CuInSeS (space group P1), ordered P1 structure with 58% unlike-atom pairs | HSE | calculated band-gap energy: 0.36 eV [observed: CuInSeS (alloy, I-42d): band gap = 1.2 eV]